{"formula": "ArTl2ThN2", "sg": "R-3m", "xc": "r2SCAN+rVV10", "formation energy [eV/atom]": -0.6}
{"formula": "TaSi2", "sg": "I4/mmm", "xc": "PBE", "density [g/cm³]": 8.89, "energy above competing phases [meV/atom]": 72, "cohesive energy [eV/atom]": 6.16, "states at Fermi level [per eV per atom]": 0.28, "measured": "TaSi2 (hexagonal, P6222): density = 9.14 g/cm³ (theoretical density)"}
{"formula": "rock-salt YSb", "sg": "Fm-3m", "xc": "PBE", "net magnetic moment [μB/atom]": 0.0}
{"formula": "BaGa2SiTe6", "sg": "C2/c", "case": "(110) surface", "xc": "r2SCAN+rVV10", "surface energy [J/m2]": 0.2}
{"formula": "LiCu3TiSe4", "sg": "P-43m", "xc": "r2SCAN", "volume [Å³/atom]": 21}
{"formula": "TmTe3", "sg": "Cmcm", "xc": "rev-vdW-DF2", "volume [Å³/atom]": 29, "measured": "volume = 28.79 Å³/atom (300 K, diffraction)"}
{"formula": "La2BiO4Cl", "sg": "P4/mmm", "xc": "r2SCAN", "net magnetic moment [μB/atom]": 0.0}
{"formula": "ZrMoRu2P2", "sg": "P21/m", "case": "(101) surface", "xc": "PET-MAD", "adsorption energy of whole N2 by a learned potential, which relaxed the structures [eV]": -1.29}